We ran vdW-DF2 on orthorhombic strontium metaniobate (Pmma) and found that its calculated smallest direct gap is 2.557 eV. As measured, SrNb2O6 (P21/c) has a band gap of 4.18 eV (powder, UV-vis diffuse reflectance absorption edge).
We ran LDA on monoclinic CH$_3$Cl (P2$_1$/c) (P = 4 GPa) and found that its calculated smallest direct gap is 4.990 eV.
When hexagonal MgZrTe$_2$ (P6$_3$/mmc) is calculated with GW (G0W0 from r2SCAN), the calculated smallest direct gap is 0.676 eV.
We ran rev-vdW-DF2 on rhombohedral Cu$_2$TeBr$_6$ (R$\bar{3}$) and found that its calculated smallest direct gap is 1.200 eV.
We ran HSE06+D3(BJ) on trigonal silicon diselenide (P$\bar{3}$m1) (at the lattice parameters of SiS$_2$) and found that its calculated smallest direct gap is 2.089 eV.
When cubic NaBaCoH$_6$ (F$\bar{4}$3m) ([110]–[001] shear strain: +2.25%) is calculated with LC-ωPBE, the calculated smallest direct gap is 9.701 eV, the energy relative to the unstrained cell is 0.281 meV/atom and the shear stress is 0.325 GPa.
We ran SCAN+rVV10 on Bi3AsTe6 (R3m) and found that its calculated smallest direct gap is 0.265 eV.
When rhombohedral NaLiGeTeO$_6$ (R3) (under biaxial strain of +2% in the (0001) plane, other dimensions fixed) is calculated with HSE06, the calculated smallest direct gap is 4.994 eV, the hole mass (harmonic mean over directions) is 4.774 m_e, the energy relative to the unstrained cell is 9.582 meV/atom and the mean in-plane stress, positive in tension is 6.675 GPa.
When tetragonal FeRhO$_4$ (I4$_1$md) is calculated with HSE06 (remark: doubtful), the calculated smallest direct gap is 1.672 eV.
When monoclinic Zn$_3$Hg$_5$S$_8$ (Pm) (at the lattice parameters of Zn$_3$Cd$_5$S$_8$) is calculated with revPBE0, the calculated smallest direct gap is 1.964 eV.
When rhombohedral ScGe$_2$BiS$_5$ (R3m) is calculated with HSE06, the calculated smallest direct gap is 0.634 eV.
When hexagonal WMo$_2$Se$_6$ (P$\bar{6}$m2) (under biaxial strain of +3% in the (0001) plane, other dimensions fixed) is calculated with r2SCAN, the calculated smallest direct gap is 1.153 eV.
We ran HSEsol on triclinic C$_{18}$H$_{14}$O$_2$S$_2$ (P$\bar{1}$) (P = 4 GPa) and found that its calculated smallest direct gap is 1.437 eV.
We ran LDA on monoclinic MgCd$_2$Sn$_2$O$_5$ (Cm) and found that its calculated smallest direct gap is 1.258 eV.
We ran PBE0@PBE on monoclinic Ga$_2$AlP$_3$ (Cm) (ordered Cm structure with 44% unlike-atom pairs) and found that its calculated smallest direct gap is 2.943 eV.
When rhombohedral LiCa$_2$AgCl$_6$ (R3) ((0001) biaxial strain, ε = +1%) is calculated with rSCAN, the calculated smallest direct gap is 4.235 eV.